HfSnPt2Se8 (space group P2/m), V substituting for Hf, 1 in 4 by r²SCAN+D3(BJ) -> length of lattice vector a 6.418 Å, b 3.755 Å, lattice constant c 11.54 Å, avg. dopant–NN distance (6 neighbors) 2.573 Å, per-atom volume change ΔV/V<sub>0</sub> -2.254 %
CdSnAsSb (space group Cm) by DFT-r2SCAN -> length of lattice vector a 7.752 Å, b 4.475 Å, lattice constant c 7.746 Å, calculated density 5.608 g cm⁻³, avg. NN distance r<sub>NN</sub> 2.662 Å, average distance between Sn and its 4 nearest neighbours 2.801 Å
ordered CuIn<sub>0.5</sub>Al<sub>0.5</sub>Te<sub>2</sub> (space group I-4) by DFT-r2SCAN -> length of lattice vector a 6.135 Å, lattice constant c 12.25 Å
La<sub>3</sub>Co<sub>2</sub>Ni<sub>4</sub> (space group C2/m) by DFT-r2SCAN -> length of lattice vector a 10.76 Å, b 3.977 Å, lattice constant c 8.025 Å
Zr<sub>3</sub>N<sub>2</sub>S (space group P6<sub>3</sub>/mmc) by DFT-r2SCAN -> length of lattice vector a 3.291 Å, lattice constant c 17.69 Å
ordered GeSe<sub>0.25</sub>Te<sub>0.75</sub> (space group Cm), point defect Br<sub>Se</sub>, 1 in 4 by DFT-r2SCAN -> length of lattice vector a 7.782 Å, b 4.141 Å, lattice constant c 13.92 Å, avg. dopant–NN distance (6 neighbors) 3.110 Å, per-atom volume change ΔV/V<sub>0</sub> 0.956 %
monoclinic LaBS₃ (space group C2/m, monoclinic), Zn replacing B, substitution level 1/8 by DFT-r2SCAN -> length of lattice vector a 10.59 Å, b 8.408 Å, lattice constant c 4.516 Å, avg. dopant–NN distance (4 neighbors) 2.256 Å, per-atom volume change ΔV/V<sub>0</sub> 2.241 %
BaAg<sub>2</sub>SnS<sub>3</sub>Se (space group P1), point defect Mn<sub>Ag</sub> (site 2 of 2), 1 in 8 by DFT-r2SCAN -> length of lattice vector a 6.437 Å, b 6.516 Å, lattice constant c 6.582 Å, avg. dopant–NN distance (5 neighbors) 2.665 Å, per-atom volume change ΔV/V<sub>0</sub> -0.515 %
GeS<sub>2</sub> (space group Fdd2) by DFT-HSE06 -> length of lattice vector a 10.96 Å, b 22.79 Å, lattice constant c 8.322 Å [experiment: a = 11.66, b = 22.34, c = 6.86 Å (diffraction, on the paper's own axes)]
Na<sub>2</sub>Ga<sub>2</sub>GeSe<sub>6</sub> (space group Fdd2) by DFT-HSE06 -> length of lattice vector a 13.19 Å, b 23.96 Å, lattice constant c 7.729 Å
Mo<sub>2</sub>CSi (space group P-6m2) by DFT-r2SCAN -> length of lattice vector a 2.978 Å, lattice constant c 6.500 Å
MgLaIr2Ge2 (space group P-3m1), Zr substituting for La, 1 in 6 by DFT-r2SCAN -> length of lattice vector a 4.314 Å, lattice constant c 6.921 Å, avg. dopant–NN distance (14 neighbors) 3.216 Å, per-atom volume change ΔV/V<sub>0</sub> -1.389 %
ordered CdSe<sub>0.75</sub>Te<sub>0.25</sub> (space group P-4m2) by DFT-HSE06 -> length of lattice vector a 4.426 Å, lattice constant c 12.45 Å
CaAg<sub>2</sub>SnS<sub>4</sub> (space group I-42m) by DFT-r2SCAN -> length of lattice vector a 6.158 Å, lattice constant c 10.81 Å
Mg6CoNiAu4 (space group I4/mmm) by DFT-r2SCAN -> length of lattice vector a 4.585 Å, lattice constant c 18.66 Å, average distance between Ni and its 8 nearest neighbours 2.701 Å
ZnO (space group F-43m), point defect Fe<sub>Zn</sub>, 1 in 16 by DFT-r2SCAN -> length of lattice vector a 4.561 Å, per-atom volume change ΔV/V<sub>0</sub> 0.521 %
Li<sub>2</sub>AgBiCl<sub>6</sub> (space group R3), point defect Pb<sub>Bi</sub>, 1 in 4 by DFT-r2SCAN -> length of lattice vector a 6.663 Å, lattice constant c 18.20 Å, avg. dopant–NN distance (6 neighbors) 2.816 Å, per-atom volume change ΔV/V<sub>0</sub> 0.491 %
Sr2FeNbO6 (space group Fm-3m), Ge substituting for Fe, 1 in 4 by DFT-r2SCAN -> length of lattice vector a 7.931 Å, avg. dopant–NN distance (6 neighbors) 1.919 Å, per-atom volume change ΔV/V<sub>0</sub> -0.885 %
LaPdGa<sub>2</sub>Si (space group Imm2) by DFT-r2SCAN -> length of lattice vector a 4.225 Å, b 4.240 Å, lattice constant c 10.60 Å, calculated density 7.222 g cm⁻³, avg. NN distance r<sub>NN</sub> 2.646 Å, shortest interatomic distance d<sub>min</sub> 2.482 Å
AgTlSnF<sub>6</sub> (space group P312) by DFT-r2SCAN -> length of lattice vector a 6.071 Å, lattice constant c 5.353 Å
La4LuScO9 (space group Cm), P substituting for O (site 1 of 9), 1 in 18 by DFT-HSE06 -> length of lattice vector a 19.60 Å, b 3.980 Å, lattice constant c 6.396 Å, mean dopant–nearest-neighbour distance 2.643 Å, per-atom volume change ΔV/V<sub>0</sub> 3.351 %
Ir<sub>2</sub>Rh<sub>7</sub> (space group P-31m) by DFT-r2SCAN -> length of lattice vector a 4.668 Å, lattice constant c 6.590 Å, calculated density 14.75 g cm⁻³, avg. NN distance r<sub>NN</sub> 2.687 Å, shortest interatomic distance d<sub>min</sub> 2.686 Å
La2CoGe2 (space group C2/m) by DFT-r2SCAN -> length of lattice vector a 11.22 Å, b 4.201 Å, lattice constant c 11.12 Å
Ti<sub>2</sub>MoC<sub>3</sub> (space group Pnma), point defect Hf<sub>Ti</sub> (site 1 of 2), 1 in 16 by DFT-r2SCAN -> length of lattice vector a 6.147 Å, b 4.348 Å, lattice constant c 9.212 Å, avg. dopant–NN distance (6 neighbors) 2.221 Å, per-atom volume change ΔV/V<sub>0</sub> 1.089 %
Al<sub>3</sub>B<sub>5</sub>P<sub>5</sub>As<sub>3</sub> (space group P3m1), point defect S<sub>P</sub> (site 1 of 5), 1 in 15 by DFT-r2SCAN -> length of lattice vector a 3.513 Å, lattice constant c 23.65 Å, per-atom volume change ΔV/V<sub>0</sub> 0.767 %
Bi<sub>2</sub>O<sub>2</sub>Te (space group I4/mmm), point defect Nb<sub>Bi</sub>, 1 in 10 by DFT-PBEsol -> length of lattice vector a 3.948 Å, lattice constant c 12.49 Å, avg. dopant–NN distance (4 neighbors) 1.992 Å, per-atom volume change ΔV/V<sub>0</sub> -2.019 %
Ca2AgTeO6 (space group P1), F substituting for O (site 4 of 6), 1 in 18 by DFT-PBEsol -> length of lattice vector a 5.565 Å, b 5.666 Å, lattice constant c 5.777 Å, per-atom volume change ΔV/V<sub>0</sub> 1.641 %
TaPt<sub>3</sub>S<sub>4</sub>Se<sub>4</sub> (space group P3m1) by r²SCAN+D3(BJ) -> length of lattice vector a 3.582 Å, lattice constant c 22.05 Å
ScGa<sub>2</sub>AlO<sub>6</sub> (space group C2/c), point defect F<sub>O</sub> (next to 1 Al, 1 Ga and 2 Sc), 8.33% F by DFT-r2SCAN -> length of lattice vector a 9.487 Å, b 9.027 Å, lattice constant c 5.236 Å, avg. dopant–NN distance (4 neighbors) 2.212 Å, per-atom volume change ΔV/V<sub>0</sub> 3.180 %
MgPb<sub>3</sub>SnS<sub>5</sub> (space group Cm) by DFT-r2SCAN -> length of lattice vector a 13.74 Å, b 4.081 Å, lattice constant c 10.22 Å
Heusler ZrNi<sub>2</sub>In, point defect Hf<sub>Zr</sub>, 1 in 8 by DFT-r2SCAN -> length of lattice vector a 6.265 Å, avg. dopant–NN distance (8 neighbors) 2.688 Å, per-atom volume change ΔV/V<sub>0</sub> -0.260 %
ordered Cd<sub>0.125</sub>Zn<sub>0.875</sub>O (space group Pmm2) by DFT-r2SCAN -> length of lattice vector a 3.253 Å, b 13.13 Å, lattice constant c 4.594 Å